Calculations on sodium antimonide [Pmm2] with DFT-PBE yield a formation energy of -0.23 eV per atom. When Na3Sb (P63/mmc) is measured, the formation enthalpy is -212.5 kJ/mol (solution calorimetry in 1 M HCl).

With DFT (LDA), we obtain for silicon carbide [Cm] a formation energy of 0.45 eV per atom. When SiC (β, cubic, F-43m) is measured, the formation enthalpy is -0.338 eV/atom (298 K).

Calculations on the Ta-Nb-Al compound Ta3NbAl8 [P3m1] with LAK (remark: doubtful: it includes the strain energy of another functional's geometry) yield a formation energy of -0.33 eV per atom.

With PET-OMAD-S (machine-learned potential), we obtain for the cadmium lithium germanide Cd2LiGe [F-43m] a formation energy of -0.06 eV per atom.

Calculations on the platinum palladium cobalt silicide PtPd2Co3Si3 [Amm2] with revTPSS (remark: doubtful: it includes the strain energy of another functional's geometry) yield a formation energy of -0.56 eV per atom.

Calculations on BCFe [P-6m2] with DFT-PBE yield a formation energy of 0.17 eV per atom.

Calculations on the strontium cobalt iron oxide Sr3CoFe2O6 [P4/mmm] with DFT-PBE yield a formation energy of -1.89 eV per atom.

Calculations on the barium scandium niobium oxide Ba2ScNbO6 [P4/mmm] with DFT-PBE (remark: doubtful: it includes the strain energy of another functional's geometry) yield a formation energy of -3.07 eV per atom.

Calculations on B3N4Sc [Imm2] with PET-OMAD-S (machine-learned potential) (remark: doubtful: it includes the strain energy of another functional's geometry) yield a formation energy of -0.53 eV per atom.

Calculations on CsCl-type cobalt monosilicide [Pm-3m] with rSCAN yield a formation energy of -0.30 eV per atom. Experiment gives CoSi (FeSi type, P213) a formation enthalpy of -24 kcal/mol.

With SevenNet-l3i5 (machine-learned potential), we obtain for the scandium lead tin oxide Sc2PbSnO6 [R-3] a formation energy of -2.37 eV per atom.

With WC, we obtain for the barium gallium tantalum oxide Ba2GaTaO6 [Fm-3m] (remark: doubtful: it includes the strain energy of another functional's geometry) a formation energy of -2.81 eV per atom.

Calculations on β′-AgCd with DFT (LDA) yield a formation energy of -0.08 eV per atom. Experimentally, AgCd (Pm-3m) has a formation enthalpy of -18 kJ/mol, or -0.093 eV/atom.

Calculations on CaTlInN2 [Cm] with DFT-PBEsol yield a formation energy of -0.24 eV per atom.

Calculations on CdSn2ZnO4 [Pmm2] with MACE-MPA-0 (machine-learned potential) (remark: doubtful: it relaxed to a cell whose proportions differ from the given one's by over 8%) yield a formation energy of -1.23 eV per atom.

Calculations on Ge3N8Si3 [C2] with PET-OMat-S+D3(BJ) (machine-learned potential) yield a formation energy of -0.68 eV per atom.

With optB88-vdW, we obtain for the Mg-Cu compound Mg2Cu5 [I4/mmm] (remark: doubtful: it includes the strain energy of another functional's geometry) a formation energy of -0.06 eV per atom.

Calculations on Hf2ZrTiO8 [C222] with DFT-r2SCAN (remark: doubtful: it includes the strain energy of another functional's geometry) yield a formation energy of -3.62 eV per atom.

With SCAN, we obtain for Cl2Cr2OS [Pmm2] (remark: doubtful: it includes the strain energy of another functional's geometry) a formation energy of -1.54 eV per atom.

Calculations on the lithium gold lead nitride LiAuPbN2 [P-4m2] with DFT-PBE yield a formation energy of 0.77 eV per atom.

Calculations on the W-Mo-Ir-Ag compound W4Mo2Ir3Ag3 [Pm] with DFT-r2SCAN yield a formation energy of 0.25 eV per atom.

With DFT (LDA), we obtain for a two-dimensional crystal of GeIn6SSe4 (remark: doubtful: it includes the strain energy of another functional's geometry) a formation energy of -0.27 eV per atom.

Calculations on the magnesium aluminum silicide MgAlSi [P4/nmm] with DFT-r2SCAN yield a formation energy of 0.00 eV per atom.

Calculations on GeHfO8Ti2 [Pmm2] with PW91 (remark: doubtful: it includes the strain energy of another functional's geometry) yield a formation energy of -2.78 eV per atom.